Calculated properties

## La3Sn in No. 221
AM05 results
volume: 30.5 Å³/atom
measured: volume 33.65 Å³/atom (diffraction)